Computed values

Task: estimate the vdW-DF-cx result for Bi2Ge2Te5 [P3m1].
Answer: volume per atom 30.5 Å3/atom

Task: estimate the r2SCAN+D4 result for Ge2O3Cl2 [R-3].
Answer: volume per atom 19.6 Å3/atom

Q: What does r2SCAN give for EuW2Si2N [P4/mmm]?
A: The volume per atom is 15.8 Å3/atom.

Q: What does r2SCANh give for Mg2NbO3(BO3) [R3]?
A: The volume per atom is 10.1 Å3/atom.

Task: estimate the r2SCAN result for KVO2F [Pmm2].
Answer: volume per atom 14.2 Å3/atom

Q: What does r2SCAN give for MgPt3O6 [Cmmm]?
A: The volume per atom is 11.2 Å3/atom.

Task: estimate the r2SCAN result for KBC4N4 [I4_1/a].
Answer: volume per atom 17.3 Å3/atom

Task: estimate the r2SCAN+rVV10 result for manganese(II) bromide [Cm].
Answer: volume per atom 27.1 Å3/atom

Q: What does r2SCAN+rVV10 give for Ba2FeAs2 [Ibam]?
A: The volume per atom is 29.6 Å3/atom.

Task: estimate the r2SCAN+D4 result for thionyl chloride [Cm].
Answer: volume per atom 24.6 Å3/atom

Q: What does r2SCAN give for Fe3Pt [P63/mmc]?
A: The volume per atom is 13.2 Å3/atom.
When Fe3Pt (Pm-3m) is measured, the volume is 12.97 Å³/atom (diffraction).

Task: estimate the r2SCAN result for CaAl2O(BO3)2 [P-6].
Answer: volume per atom 13.1 Å3/atom